Calculated properties

Calculations on Be3Se4Zn (P-43m) with r2SCAN meta-GGA yield a high-frequency dielectric constant ε∞ (r2SCAN) of 5.78. With DFT (PBE), we obtain for CsSmTe2 (R-3m) a mean atomic volume of 41.4 A^3/atom. Calculations on Bi4Br2Os (I4/m) with DFT (PBE) yield a net magnetization of 0.00 μB per atom. Calculations on Cs3Mn2Fe4As6 (Immm) with r2SCAN meta-GGA yield a ΔHf of -0.48 eV atom⁻¹. Calculations on HgCN2 (P21/c) with r2SCAN+D4 yield a mean atomic volume of 15.3 A^3/atom. Measurements on HgCN2 (P21/c) find a volume of 15.25 Å³/atom (diffraction). With r2SCAN meta-GGA, we obtain for CuO4S (P4/n) a largest atomic magnetic moment of 0.70 μB, a magnetisation μ0M of 0.00 T and a lowest energy among non-FM spin configurations, referenced to FM of -9 meV per magnetic atom. Experimentally, CuO4S (Pnma) has an ordered moment of 1 μB (for Cu, roughly, by neutron diffraction). Calculations on F3NRb2Sr2 (R-3m) with r2SCAN+rVV10 yield a mean atomic volume of 19.9 A^3/atom. Calculations on Li2O6TiW (R3) with r2SCAN meta-GGA yield a ΔHf of -2.68 eV atom⁻¹. Calculations on Ni2O7P2 (P-31m) with r2SCAN+rVV10 yield a net magnetization of 0.00 μB per atom. Calculations on Cs2F6HgPb (Fm-3m) with HSE06 hybrid DFT yield a calculated Eg (direct) of 1.58 eV. Calculations on tetragonal AgTe2Tm with HSEsol (remark: 4f levels left out) yield a calculated Eg (direct) of 1.45 eV. Calculations on FeNaNi2O6 (P-1) with r2SCAN meta-GGA yield a mean atomic volume of 11.4 A^3/atom. Calculations on F4O3S2 (P1) with r2SCAN+D4 yield a D_calc of 2.35 g/cm³. With r2SCAN meta-GGA, we obtain for Cu4EuRh (P-6m2) a largest atomic magnetic moment of 6.65 μB, a magnetisation μ0M of 0.85 T, an absolute value of the spin polarization at EF of 63 % and a lowest energy among non-FM spin configurations, referenced to FM of 5 meV per magnetic atom. Calculations on N8Si6Sr (Imm2) with HSE06 hybrid DFT yield a calculated VBM–CBM gap of 4.46 eV. Measurements on it find a band gap of 3.6 eV (powder, diffuse reflectance edge). Calculations on TlOs3O9 (P6mm) with r2SCAN meta-GGA yield a ΔHf of -1.11 eV atom⁻¹. With r2SCAN+rVV10, we obtain for Pb2TeBr2 (P-3m1) a D_calc of 6.71 g/cm³ and an E_coh of 3.13 eV atom⁻¹. With r2SCAN+rVV10, we obtain for OSe3Th2 (P-3m1) a mean atomic volume of 28.1 A^3/atom. With HSE06 hybrid DFT, we obtain for LiBeN (P-6m2) a calculated Eg (direct) of 2.83 eV. With r2SCAN+rVV10, we obtain for AlCl4Tl (I4_1/a) a D_calc of 3.65 g/cm³ and an E_coh of 3.58 eV atom⁻¹. With DFT (PBE), we obtain for AlTi3 (P6_3/mmc) a ΔHf of -0.28 eV atom⁻¹. In the lab, AlTi3 (P63/mmc) shows a formation enthalpy of -100 kJ/mol. With HSE06+D3, we obtain for C4H2S4 (P1) a calculated VBM–CBM gap of 1.17 eV. Calculations on cinnabar-type HgSe (P3121) with optB86b-vdW yield a net magnetization of 0.00 μB per atom. With DFT (PBE), we obtain for delafossite ErKSe2 a ΔHf of -1.76 eV atom⁻¹.